{"compound": "CuBiOTe", "space_group": "P4/nmm", "system": "+1.5% uniaxial deformation along [100], cell otherwise fixed", "lab value": "unstrained CuBiOTe (P4/nmm): band gap = 0.4 eV (approximate value)", "method": "r²SCAN", "calculated band gap [eV]": 0.00}
{"compound": "SiSSe", "space_group": "C2/m", "system": "-3% (001) biaxial strain", "method": "SevenNet-0+D3(BJ) (machine-learned potential)", "remark": "without LO-TO splitting", "highest phonon wavenumber at q = 0 (without LO–TO splitting) [1/cm]": 576}
{"compound": "Zr2PdSi2", "space_group": "P4/mbm", "method": "LDA", "remark": "doubtful: it includes the strain energy of another functional's geometry", "formation energy from the elements [eV/atom]": -0.99}
{"compound": "In4As2PSb", "space_group": "I-4", "system": "-1% (001) biaxial strain", "method": "GGA-PBEsol", "average volume per atom [Å3/atom]": 28.7}
{"compound": "Co2RhNi3Zn6", "space_group": "Immm", "method": "LDA (VWN)", "D(E) averaged from about 0.4 eV below to about 0.4 eV above EF [states/eV per atom]": 0.741}
{"compound": "BeZnSe2", "space_group": "P-4m2", "method": "LDA", "average volume per atom [Å3/atom]": 19.0}
{"compound": "SrMgPt2Al", "space_group": "I-4m2", "system": "cell parameters taken from CaMgPt2Al", "method": "HSE06", "calculated band gap [eV]": 0.00}
{"compound": "C3BrN", "space_group": "P21/m", "method": "rVV10", "remark": "without LO-TO splitting", "highest phonon wavenumber at q = 0 (without LO–TO splitting) [1/cm]": 2229}
{"compound": "LaIr2B2C", "space_group": "I4/mmm", "method": "MS-PBEl", "average volume per atom [Å3/atom]": 13.0}
{"compound": "Hf2GeS4Se2", "space_group": "Cm", "system": "-1% uniaxial strain along [010]", "method": "LDA", "strain energy per atom [meV per atom]": 0.916, "uniaxial stress (+ tensile, − compressive) [GPa]": -1.213}
{"compound": "LaAg2Si2", "space_group": "Fmmm", "lab value": "LaAg2Si2 (I4/mmm): volume = 19.63 Å³/atom (diffraction)", "method": "BLYP", "average volume per atom [Å3/atom]": 21.4}
{"compound": "EuAgSeF", "space_group": "P4/nmm", "system": "uniaxially strained by +2% along [110]", "method": "HSE06", "largest local spin magnetic moment μ_spin [Bohr magnetons]": 6.877, "strain energy per atom [meV per atom]": 1.543, "uniaxial stress (+ tensile, − compressive) [GPa]": 1.199}
{"compound": "Ta7Mo", "space_group": "Cmmm", "method": "TM", "average volume per atom [Å3/atom]": 17.6}
{"compound": "Cs2AuH5", "space_group": "I4mm", "method": "PET-OMAD-S (machine-learned potential)", "modulus of rigidity (Hill average) [GPa]": 4.63, "E_VRH [GPa]": 12.17, "C11 [GPa]": 15.81, "C12 [GPa]": 7.20, "C13 [GPa]": 8.58, "C33 [GPa]": 19.17}
{"compound": "Au2ZnSiS4", "space_group": "Pmn21", "method": "HSE06", "calculated band gap [eV]": 2.46}
{"compound": "ordered CaMg0.5Zn1.5", "space_group": "R-3m", "method": "r²SCAN", "formation energy from the elements [eV/atom]": -0.22}
{"compound": "Mg2Cd3S4Se", "space_group": "R3m", "system": "+1.5% biaxial strain in the (10-10) plane", "method": "GGA-PBEsol", "lowest ω_opt(Γ) (< 0 if imaginary) [1/cm]": 26.40}
{"compound": "C3IN", "space_group": "P21/m", "system": "at 6 GPa", "method": "r2SCAN0", "calculated band gap [eV]": 3.99}
{"compound": "CaAg2GeS4", "space_group": "I222", "method": "GGA-PBEsol", "formation energy from the elements [eV/atom]": -0.71}
{"compound": "HRhS2", "space_group": "Pmn21", "method": "HSE06+D3(BJ)", "lowest ω_opt(Γ) (< 0 if imaginary) [1/cm]": 105.7}
{"compound": "Cd6S5Te", "space_group": "Cm", "method": "GGA-PBEsol", "modulus of rigidity (Hill average) [GPa]": 16.69, "E_VRH [GPa]": 45.59, "polycrystalline Poisson's ratio ν (Hill average)": 0.365, "longitudinal acoustic velocity (polycrystalline average) [km s⁻¹]": 3.930, "transverse elastic wave velocity in the polycrystal [km s⁻¹]": 1.809}
{"compound": "LuAgF4", "space_group": "P4/mmm", "method": "GGA-PBEsol", "static dielectric constant": 9.6}
{"compound": "Cs3RbNa4Se2Te2", "space_group": "I4mm", "method": "PET-MAD-S 1.6 (machine-learned potential)", "formation energy from the elements [eV/atom]": -1.28}
{"compound": "CsK2Cu3As2", "space_group": "R-3m", "method": "GGA-PBEsol", "average volume per atom [Å3/atom]": 25.0}
{"compound": "PtS", "space_group": "P42/mmc", "system": "at 3 GPa", "lab value": "PtS (P42/mmc) at ambient pressure: volume = 18.36 Å³/atom (diffraction)", "method": "PET-OMat-S (machine-learned potential)", "average volume per atom [Å3/atom]": 18.5}
{"compound": "In2CO", "space_group": "I-42d", "method": "LDA", "average volume per atom [Å3/atom]": 15.9}
{"compound": "FrRbCu2Te2", "space_group": "C2/m", "method": "HSE06", "unit-cell parameter a [Å]": 7.835, "b lattice parameter [Å]": 4.529, "c [Å]": 11.31, "mass density [g/cc]": 5.716, "mean NN distance [Å]": 3.024, "average distance between Cu and its 3 nearest neighbours [Å]": 2.613}
{"compound": "LaSeF", "space_group": "P-6m2", "method": "TASK", "CBM effective mass [m_0]": 0.45}
{"compound": "NaAg3ZrS4", "space_group": "P-43m", "method": "r2SCAN+rVV10", "CBM effective mass [m_0]": 0.34}
{"compound": "NaAlH2", "space_group": "Cmcm", "method": "PET-OMat-S (machine-learned potential)", "average volume per atom [Å3/atom]": 15.9}
{"compound": "ZrMoS4", "space_group": "Pmmn", "method": "rVV10", "average volume per atom [Å3/atom]": 20.4}
{"compound": "NaLiH4O2BrI", "space_group": "Pm", "system": "at 2 GPa", "method": "r²SCAN", "lowest ω_opt(Γ) (< 0 if imaginary) [1/cm]": 55.70, "relative permittivity εr (electronic contribution, averaged over directions)": 2.883, "directionally averaged long-wavelength refractive index": 1.698}